First-principles data

According to DSH, BaMg2O3 (space group Immm) (P = 2 GPa) has a calculated Eg (direct) of 6.375 eV.

At the DFT (PBEsol) level, LaFeF6 (space group Fm-3m) shows a volume per atom of 19.2 Å^3/atom.

According to PET-MAD-S 1.6 (machine-learned potential), MoW2B6 (space group R-3m) (remark: doubtful: the cells may differ in a second way, such as a distortion that only some of them made, so their differences needn't come from the stated change) has a maximum zone-centre vibrational frequency of the computational cell of 838.8 1/cm.

Experimentally, BeSe (F-43m) has a highest zone-centre phonon of 501 cm⁻¹ (film, Raman scattering). According to SOGGA11, B3 BeSe (remark: without LO-TO splitting) has a highest optical phonon frequency at Γ of 512 1/cm.